We ran hybrid DFT (HSE06) on LiNbO3-type ZnSnO3 (R3c) ([1-100] axis strained uniaxially by +3.6%) and found that its lattice constant a is 5.400 Å, its lattice constant c is 13.91 Å, its density is 6.751 g/cm³, its mean distance to the nearest neighbour is 2.016 Å, its shortest distance from Sn to its first shell of neighbours is 2.026 Å and its longest distance from Sn to its first shell of neighbours is 2.135 Å. In the lab, unstrained ZnSnO3 (R3c) shows a = 5.262, c = 14.003 Å (powder).

We ran HSE12 on TiZr2C2 (Immm) ((001)-plane biaxial strain: +2%) and found that its calculated band gap is 0.00 eV.

We ran hybrid DFT (HSE06) on KCu3S2 (R-3m) (remark: doubtful: it includes the strain energy of another functional's geometry) and found that its formation energy is -0.44 eV/atom.

When Fe3Pt (P2/m) is calculated with PBEsol+SOC, the density of states within about 0.2 eV of the Fermi level is 0.781 states/eV per atom, the largest spin moment on one atom is 2.691 μB and the largest orbital moment on one atom, in size is 0.063 μB. Measurements on Fe3Pt (Pm-3m) find an ordered moment of 2.7 μB (for Fe).

When ScSi (Pnma) is calculated with DFT (r2SCAN), the elastic Debye temperature is 609.5 K.

When Na2HgSnSSe3 (Cm) is calculated with PET-OMAD-S (machine-learned potential) (remark: without LO-TO splitting), the highest zone-center phonon frequency is 307 cm-1.

We ran DFT-PBEsol on AcRuCoO6 (P312) and found that its formation energy is -1.78 eV/atom.

When In2Se (Pn-3m) is calculated with hybrid DFT (HSE06), the volume is 54.8 Å³/atom.

When LaBiCu2O4 (P-3m1) (fixed LaYCu2O4 cell) is calculated with DFT-PBEsol, the hole mass (harmonic mean over directions) is 1.983 m_e, the elastic constant C11 is 177.0 GPa, the elastic constant C12 is 102.8 GPa, the elastic constant C13 is 121.2 GPa and the elastic constant C33 is 239.5 GPa.

When cubic antiperovskite Ca3GeO (Pm-3m) (at 4 GPa) is calculated with DFT-PBEsol, the reflectance at 589 nm is 37.11 %, the refractive index at 589 nm is 3.288, the extinction coefficient at 589 nm is 1.589 and the refractive index at 193 nm is 1.096.

We ran DFT (r2SCAN) on MoS2 (Pa-3) (P = 2 GPa) and found that its calculated band gap is 0.00 eV.

We ran DFT (LDA) on TiPtSn (P63/mmc) and found that its formation energy is -0.67 eV/atom.